Computed values

Crystal & Symmetry & Method & Result & expt. \\
\hline
NbMoSi$_4$C$_6$ & P3m1 & r2SCAN & density 4.526 g/cm³; mean distance to the nearest neighbour 1.920 Å; lattice constant a 3.127 Å; lattice constant c 16.18 Å; mean distance from the Nb site to its 4 nearest neighbours 2.078 Å & - \\
CsTaF$_6$ & Fm$\bar{3}$m & r2SCAN & density 2.973 g/cm³; mean distance to the nearest neighbour 2.046 Å; lattice constant a 9.851 Å & - \\
CoTe & P6$_3$/mmc & r2SCAN & density 8.984 g/cm³; mean distance to the nearest neighbour 2.599 Å; lattice constant a 3.867 Å; lattice constant c 5.326 Å; mean distance from the Co site to its 8 nearest neighbours 2.615 Å & density = 8.77 g/cm³ (B8), a = 3.89 Å (NiAs type, nominal composition) \\
SrMgCdInSn & C2 & PBEsol & density 5.661 g/cm³; mean distance to the nearest neighbour 2.977 Å; mean distance from Mg to its 4 nearest neighbours 2.890 Å; mean distance from Cd to its 4 nearest neighbours 2.890 Å & - \\
NbV$_2$In$_3$ & C2/m & r2SCAN & density 8.313 g/cm³; mean distance to the nearest neighbour 2.841 Å; lattice constant a 9.621 Å; lattice constant b 4.059 Å; lattice constant c 5.952 Å; β of the conventional cell 112.0 ° & - \\
NaAsSe3 & C2/m & HSE06 & density 3.939 g/cm³; mean distance to the nearest neighbour 2.445 Å; lattice constant a 11.86 Å; lattice constant b 8.148 Å; lattice constant c 6.863 Å; β of the conventional cell 121.7 ° & - \\
LiCu2Ge & Fm-3m & PBEsol & density 6.990 g/cm³; mean distance to the nearest neighbour 2.517 Å; lattice constant a 5.812 Å; mean distance from the Cu site to its 8 nearest neighbours 2.517 Å & a = 5.892 Å (diffraction) \\
Sr5CaMg2Ag4 & I4/mmm & PBEsol & density 4.451 g/cm³; mean distance to the nearest neighbour 3.335 Å; lattice constant a 5.439 Å; lattice constant c 24.17 Å; mean distance from the Ca site to its 14 nearest neighbours 3.492 Å & - \\
AgCoPd2As2 & P-4m2 & r2SCAN & density 9.328 g/cm³; mean distance to the nearest neighbour 2.510 Å; lattice constant a 3.838 Å; lattice constant c 6.398 Å; mean distance from the Ag site to its 12 nearest neighbours 2.738 Å & - \\
HfTaPtSe$_6$ & P3m1 & r2SCAN+rVV10 & density 8.193 g/cm³; mean distance to the nearest neighbour 2.590 Å; lattice constant a 3.651 Å; lattice constant c 18.05 Å; mean distance from the Ta site to its 6 nearest neighbours 2.625 Å & - \\
TaTiMo$_{10}$ & C2/m & r2SCAN & density 10.42 g/cm³; mean distance to the nearest neighbour 2.718 Å; lattice constant a 8.939 Å; lattice constant b 8.926 Å; lattice constant c 5.250 Å; β of the conventional cell 115.3 ° & - \\
BeCu$_2$Br$_4$ & I$\bar{4}$2m & r2SCAN & density 4.540 g/cm³; mean distance to the nearest neighbour 2.269 Å; lattice constant a 5.669 Å; lattice constant c 10.37 Å; mean distance from Br to its 3 nearest neighbours 2.364 Å & - \\